First-principles data

spinel Cr2CoO4 in Fd-3m was studied in PBE (remark: not the ground state), where its atomic volume equals 11 Å³ per atom. Experimentally, it has a volume of 10.34 Å³/atom (diffraction).